Compound	Symmetry	Case	Method	Result	measured
Ba3PdN	Cmcm	-	DFT-PBEsol	transport spin polarization (negative if minority spins dominate) 0.0 %	-
Hf2AuSb3	P-4m2	-	DFT-r2SCAN	density 11.22 g/cm3; energy above the lowest-energy combination of other phases 29 meV per atom; energy of cohesion 4.44 eV/atom; N(E_F) 0.47 per eV per atom	-
LiIrS2	Fd-3m	-	DFT-r2SCAN	heat of formation -0.82 eV/atom	-
rock salt lead monotelluride	Fm-3m	(210) facet	r2SCAN+rVV10	surface energy σ 0.43 J m-2	-
Y3Sc2Ga3O12	Ia-3d	-	DFT-r2SCAN	net magnetization 0.00 Bohr magnetons per atom	-
RbAuO2	Cmcm	-	DFT-r2SCAN	average volume per atom 21.7 Å^3/atom	volume 20.89 Å³/atom (diffraction)
K2CaH2F2	I4/mmm	-	r2SCAN+rVV10	highest zone-centre vibrational wavenumber excluding the longitudinal-optical (LO) shift 1073 1/cm; strongest IR peak wavenumber 361 1/cm; IR intensity ratio I_max/ΣI 57 %; integrated intensity of the strongest infrared band 3343 km/mol per formula unit; total integrated infrared absorption intensity per unit volume 44.50 km/mol per Å³	-
AgNbMoO6	Cm	-	DFT-HSE06	calculated band gap 2.32 eV	-